Calculated properties

Formula & Symmetry & System & Method & Result & observed \\
\hline
CaAl2Si2-type BaCd2As2 & P-3m1 & at 0.5 GPa & DFT-PBEsol & lowest zone-centre optic mode frequency (negative when imaginary) 55.56 1/cm; average κ$_L$ at 300 K 3.791 W/m-K; κ$_L$ (⊥ c, 300 K) 4.247 W/m-K; c-axis phonon thermal conductivity κ$_{ph}$ at T = 300 K 2.878 W/m-K; lattice thermal conductivity (κ$_{xx}$ + κ$_{yy}$ + κ$_{zz}$)/3 at 300 K with one isotope per element 3.829 W/m-K & BaCd2As2 (P-3m1) at ambient pressure: thermal conductivity = 2.83 W/(m K) (polycrystal, 295 K, laser flash) \\
LaFClI & R3m & - & rVV10 & lowest zone-centre optic mode frequency (negative when imaginary) 76.79 1/cm & - \\
hexagonal vanadium diboride & - & - & N12 & lowest zone-centre optic mode frequency (negative when imaginary) 497.3 1/cm & - \\
ordered Mg$_{0.6}$Zn$_{0.4}$S & R3m & - & DFT-r2SCAN & lowest zone-centre optic mode frequency (negative when imaginary) 48.21 1/cm; one-third of the trace of the high-frequency dielectric tensor 4.380; orientationally averaged refractive index in the long-wavelength limit 2.093; birefringence Δn (n$_e$ − n$_o$) -0.038 & - \\
RbAgI2O6 & Pm & on the lattice of RbKI2O6 & DFT-PBEsol & lowest zone-centre optic mode frequency (negative when imaginary) -48.83 1/cm; one-third of the trace of the high-frequency dielectric tensor 4.460; orientationally averaged refractive index in the long-wavelength limit 2.112 & - \\
Sr2NbSnO6 & I4/m & - & DFT-HSE06 & lowest zone-centre optic mode frequency (negative when imaginary) -99.07 1/cm & - \\
GdScO$_2$ & R$\bar{3}$m & at 12 GPa & SevenNet-0 (machine-learned potential) & lowest zone-centre optic mode frequency (negative when imaginary) 39.96 1/cm & - \\
GaAl3PAs3 & Amm2 & - & DFT-PBEsol & lowest zone-centre optic mode frequency (negative when imaginary) 68.90 1/cm; average κ$_L$ at 300 K 36.25 W/m-K; lattice thermal conductivity (κ$_{xx}$ + κ$_{yy}$ + κ$_{zz}$)/3 at 300 K with one isotope per element 36.73 W/m-K & - \\